RbCuNb3Cl9 (P-1): calculated and measured properties

Volume
- calculated, r²SCAN: 23.28 Å³/atom
- expt.: 22.86 Å³/atom (diffraction)